Calculated properties

1T-SnSe2 (space group P-3m1), -1.5% uniaxial strain along [1-100] by LDA (remark: without LO-TO splitting) → ω_max(Γ) 248 1/cm
Cu2NiBi (space group Fm-3m) by GGA-PBEsol (remark: without LO-TO splitting) → ω_max(Γ) 161 1/cm
CsCdI3 (space group Pm-3m) by SevenNet-0 (machine-learned potential) (remark: without LO-TO splitting) → ω_max(Γ) 80 1/cm
CoNiSn₄ (space group P4/mmm) by GGA-PBEsol (remark: without LO-TO splitting) → ω_max(Γ) 201 1/cm
Li₂MnCoP₂ (space group P4̄m2) by GGA-PBEsol (remark: without LO-TO splitting) → ω_max(Γ) 428 1/cm
In4PSb3 (space group Pmm2) by MACE-MPA-0 (machine-learned potential) (remark: without LO-TO splitting) → ω_max(Γ) 284 1/cm
alpha-BeCl2 (space group Ibam), -1% biaxial strain in the (100) plane by rVV10 (remark: without LO-TO splitting) → ω_max(Γ) 672 1/cm
VO2, sheet by LDA (remark: without LO-TO splitting) → ω_max(Γ) 654 1/cm
Fe3Co3Ni4 (space group P4mm) by MEAM (force field) (remark: without LO-TO splitting) → ω_max(Γ) 286 1/cm
La₂FeVS₆ (space group Fm3̄m) by MACE-MPA-0 (machine-learned potential) (remark: without LO-TO splitting) → ω_max(Γ) 288 1/cm
rock-salt SrTe (space group Fm-3m), +1.5% biaxial strain in the (001) plane by GGA-PBEsol (remark: without LO-TO splitting) → ω_max(Γ) 125 1/cm
NaCl-type zirconium monophosphide, at 2.5 GPa by PET-OMAD-S (machine-learned potential) (remark: without LO-TO splitting) → ω_max(Γ) 341 1/cm
zinc-blende gallium(III) arsenide, -2.4% biaxial strain in the (001) plane, other dimensions held by PW91 (remark: without LO-TO splitting) → ω_max(Γ) 273 1/cm [experiment: unstrained GaAs (F-43m): highest zone-centre phonon 268.2 cm⁻¹ (far-infrared ellipsometry)]
MoSeTe (space group R3m) by rev-vdW-DF2 (remark: without LO-TO splitting) → ω_max(Γ) 309 1/cm
AuCuBr₂ (space group P4̄m2) by PBE+D3(BJ) (remark: without LO-TO splitting) → ω_max(Γ) 158 1/cm
SnSiO4 (space group Cmmm), +2.4% biaxial strain in the (010) plane by MACE-MPA-0 (machine-learned potential) (remark: without LO-TO splitting) → ω_max(Γ) 791 1/cm